Calculated properties

compound, symmetry, method, result, observed
Ga2Br3Cl, "Cm, monoclinic", r2SCAN+rVV10, crystallographic density Dx 3.81 g/cm3; cohesive energy per atom 2.91 eV/atom, -
Lu2BiThO4 (lutetium bismuth thorium oxide), "P4/mmm, tetragonal", r2SCAN+rVV10, formation energy per atom -3.38 eV/atom, -
RbVF6 (rubidium vanadium fluoride), "R-3, rhombohedral", r2SCAN+rVV10, crystallographic density Dx 3.61 g/cm3; energy above the lowest-energy combination of other phases -169 meV per atom; cohesive energy per atom 4.52 eV/atom, -
K2PdCl4 (potassium palladium chloride), "P4/mmm, tetragonal", r2SCAN, me* 1.26 m_e, -
RbMgSF, I-4m2, HSE06, calculated band-gap energy 3.71 eV, -
HfPd intermetallic, "Cmcm, orthorhombic", r2SCAN, formation energy per atom -0.68 eV/atom, formation enthalpy -134.8 kJ/mol (high-temperature mixing calorimetry at 1400 K)
LuPtZn, Pnma, r2SCAN+rVV10, "width of the photon-energy interval showing hyperbolic behaviour 0.00 eV; CIE 1976 a,b chroma 4; CIELAB lightness 77; red–green coordinate a* 3; b* 2; minimum ħω_p over polarizations 3.24 eV", -
CsHgScSe3, Cmcm, r2SCAN, optical permittivity ε_opt 6.36, -
SrZnSi (strontium zinc silicide), "P63/mmc, hexagonal", r2SCAN, formation energy per atom -0.52 eV/atom, -
Li2Pt2Sn intermetallic, "P3m1, trigonal", r2SCAN, total magnetic moment per atom 0.00 μ_B/atom, -
Hg2SiO4, Fddd, "r2SCAN+rVV10, averaged at 300 K", direction-averaged hole mass 1.97 m_e, -
RbBaIrH6 (rubidium barium iridium hydride), "F-43m, cubic", r2SCAN, formation energy per atom -0.62 eV/atom, -
HgZn(SCN)4, "I-4, tetragonal", r2SCAN, cell volume per atom 20.3 Å³ per atom, "volume 19.51 Å³/atom (293 K, diffraction)"
CaCd2As2 (calcium cadmium arsenide), "P-3m1, trigonal", r2SCAN, cell volume per atom 24.2 Å³ per atom, volume 23.99 Å³/atom (diffraction)
K2HfS2F2, "C2/m, monoclinic", r2SCAN+rVV10, formation energy per atom -2.65 eV/atom, -
CsBr2F, P4/mmm, optB86b-vdW, cell volume per atom 32.6 Å³ per atom, -
HgCd(CO3)2, "P2, monoclinic", r2SCAN, total magnetic moment per atom 0.00 μ_B/atom, -
BaPbSn2O6 (barium lead tin oxide), "Imm2, orthorhombic", HSE06, calculated band-gap energy 2.57 eV, -
KNbS2 (potassium niobium sulfide), "P63/mmc, hexagonal", HSE06, calculated Eg (direct) 1.67 eV, -
Sr(BF4)2, "Fm-3m, cubic", r2SCAN+rVV10, cell volume per atom 16.4 Å³ per atom, "Sr(BF4)2 (Pbca): volume 14.03 Å³/atom (296 K, diffraction)"
tetragonal WSi2, -, r2SCAN, crystallographic density Dx 9.90 g/cm3; energy above the lowest-energy combination of other phases -101 meV per atom; cohesive energy per atom 6.08 eV/atom; DOS at EF 0.06 per eV per atom, density 9.8 g/cm³
AgCu2VTe4 (silver copper vanadium telluride), "P-42m, tetragonal", r2SCAN+rVV10, formation energy per atom -0.24 eV/atom, -
CaPbO2 (calcium lead oxide), "C2/c, monoclinic", r2SCAN, crystallographic density Dx 7.21 g/cm3; energy above the lowest-energy combination of other phases 119 meV per atom; cohesive energy per atom 4.76 eV/atom, -
TlPb2S2Cl, "Cmme, orthorhombic", r2SCAN+rVV10, crystallographic density Dx 7.15 g/cm3; cohesive energy per atom 3.49 eV/atom, -